DFT results

orthorhombic U2KTe6 (Immm)
functional: r2SCAN meta-GGA
mean atomic volume: 35.0 Å³/atom

orthorhombic Mo6WTa5 (Immm)
functional: EAM (force field)
mean atomic volume: 16.6 Å³/atom

tetragonal ZrHf4N4 (I4/m), ε_biax = -0.5% in the (001) plane
functional: r2SCAN meta-GGA
mean atomic volume: 12.9 Å³/atom

rhombohedral AgSb2Te4 (R-3m)
functional: r2SCAN+D3(BJ)
mean atomic volume: 29.7 Å³/atom

trigonal CoRh5 (P-3m1), ε_biax = +1% in the (0001) plane
functional: rVV10
mean atomic volume: 14.2 Å³/atom

cubic CaSr3O4 (Pm-3m)
functional: MACE-MPA-0 (machine-learned potential)
mean atomic volume: 16.8 Å³/atom

rhombohedral Al3GaY3P7 (R3m)
functional: HSE06 hybrid DFT
mean atomic volume: 24.5 Å³/atom

triclinic Li2HAsS4 (P1)
functional: HSE06 hybrid DFT
mean atomic volume: 20.1 Å³/atom

AlGaTe2 (P4/nmm), -1.5% biaxial strain in the (001) plane
functional: r2SCAN meta-GGA
mean atomic volume: 24.5 Å³/atom

orthorhombic AlIn3GaN5 (Imm2)
functional: HSE06 hybrid DFT
mean atomic volume: 13.5 Å³/atom

trigonal Pt2TiS5Se (P3m1), ε_biax = +1% in the (0001) plane
functional: rev-vdW-DF2
mean atomic volume: 19.2 Å³/atom

rock-salt YSe, +1.6% uniaxial strain parallel to [001]
functional: SOGGA
mean atomic volume: 23.1 Å³/atom
experiment: unstrained YSe (Fm-3m): volume 23.19 Å³/atom (diffraction)

tetragonal MnCsSb (P4/nmm)
functional: DFT (PBEsol)
mean atomic volume: 31.6 Å³/atom

cubic AlRuSr2O6 (Fm-3m)
functional: DFT (PBEsol)
remark: not the ground state
mean atomic volume: 11.3 Å³/atom

MgHg2SSe2 (P3m1)
functional: MS-PBEl
mean atomic volume: 22.1 Å³/atom

orthorhombic CoW2Ta3 (Cmmm)
functional: PET-OMat-S (machine-learned potential)
mean atomic volume: 16.3 Å³/atom